Computed values

compound	space group	experiment	method	result
orthorhombic AlZr3C	#63	-	DFT-r2SCAN	plasma energy 3.8 eV; root mean square Fermi speed 0.39 ×10⁶ m/s; states of both spins at Fermi level 0.64 per eV per atom; electron phonon coupling lambda 0.41; transport electron phonon coupling 0.50; phonon energy below which half of the transport coupling lies 20 meV
hexagonal Sn2Pd4YLa	#187	-	DFT-r2SCAN	plasma energy 4.8 eV; root mean square Fermi speed 0.61 ×10⁶ m/s; states of both spins at Fermi level 0.50 per eV per atom; electron phonon coupling lambda 0.44; transport electron phonon coupling 0.45; phonon energy below which half of the transport coupling lies 9.8 meV
B33 PtHf	#63	-	DFT-r2SCAN	plasma energy 4.1 eV; root mean square Fermi speed 0.55 ×10⁶ m/s; coupling weighted logarithmic mean phonon energy 9.3 meV; coupling weighted root mean square phonon energy 12 meV; lambda times mean square phonon energy 43 meV²; phonon energy below which half of lambda lies 12 meV
half-Heusler MgNiBi	F-43m	-	PBEsol + spin-orbit coupling	plasma energy 5.0 eV; root mean square Fermi speed 0.63 ×10⁶ m/s; coupling weighted logarithmic mean phonon energy 14 meV; coupling weighted root mean square phonon energy 17 meV; lambda times mean square phonon energy 76 meV²; phonon energy below which half of lambda lies 17 meV
tetragonal Ta2ZrN	#129	-	PBEsol + spin-orbit coupling	plasma energy (a) 4.7 eV; plasma energy (c) 3.2 eV
trigonal La3As2Te	#164	-	DFT-r2SCAN	plasma energy (a) 3.4 eV; plasma energy (c) 2.0 eV
orthorhombic Al6Fe	#63	-	DFT-r2SCAN	plasma energy (a) 1.8 eV; plasma energy (b) 4.1 eV; plasma energy (c) 3.4 eV
tetragonal Sc5SiS4	#87	-	DFT-r2SCAN	plasma energy 4.8 eV; root mean square Fermi speed 0.62 ×10⁶ m/s; states of both spins at Fermi level 0.41 per eV per atom; electron phonon coupling lambda 0.36; transport electron phonon coupling 0.46; phonon energy below which half of the transport coupling lies 22 meV
rhombohedral Pd7Sr3B2	#166	-	DFT-r2SCAN	plasma energy (a) 2.2 eV; plasma energy (c) 3.6 eV
rhombohedral Zr8C5N3	#166	-	DFT-r2SCAN	plasma energy 5.7 eV; root mean square Fermi speed 0.86 ×10⁶ m/s; states of both spins at Fermi level 0.21 per eV per atom; electron phonon coupling lambda 0.42; transport electron phonon coupling 0.50; phonon energy below which half of the transport coupling lies 36 meV
tetragonal SnSrP	#129	electron–phonon coupling constant = 0.55 (tetragonal CaGaN type, single crystal, by McMillan's formula, heat capacity with inverted McMillan formula)	DFT-r2SCAN	plasma energy 4.1 eV; root mean square Fermi speed 0.80 ×10⁶ m/s; states of both spins at Fermi level 0.29 per eV per atom; electron phonon coupling lambda 0.59; transport electron phonon coupling 0.69; phonon energy below which half of the transport coupling lies 8.3 meV
orthorhombic Bi3Sc4Te	#65	-	PBEsol + spin-orbit coupling	plasma energy 3.4 eV; root mean square Fermi speed 0.56 ×10⁶ m/s; coupling weighted logarithmic mean phonon energy 14 meV; coupling weighted root mean square phonon energy 18 meV; lambda times mean square phonon energy 72 meV²; phonon energy below which half of lambda lies 20 meV
tetragonal Ni2TbSi2	#139	-	DFT-r2SCAN	plasma energy 5.1 eV; root mean square Fermi speed 0.47 ×10⁶ m/s; states of both spins at Fermi level 0.68 per eV per atom; electron phonon coupling lambda 0.41; transport electron phonon coupling 0.45; phonon energy below which half of the transport coupling lies 17 meV
tetragonal Mo6WV	#123	-	PBEsol + spin-orbit coupling	plasma energy 6.7 eV; root mean square Fermi speed 0.71 ×10⁶ m/s; states of both spins at Fermi level 0.51 per eV per atom; electron phonon coupling lambda 0.31; transport electron phonon coupling 0.31; phonon energy below which half of the transport coupling lies 26 meV
tetragonal CuHfSiAs	#129	-	DFT-r2SCAN	plasma energy 3.6 eV; root mean square Fermi speed 0.73 ×10⁶ m/s; states of both spins at Fermi level 0.15 per eV per atom; electron phonon coupling lambda 0.19; transport electron phonon coupling 0.19; phonon energy below which half of the transport coupling lies 27 meV
orthorhombic Ga2Lu	#74	-	DFT-r2SCAN	plasma energy (a) 4.3 eV; plasma energy (b) 5.3 eV; plasma energy (c) 4.3 eV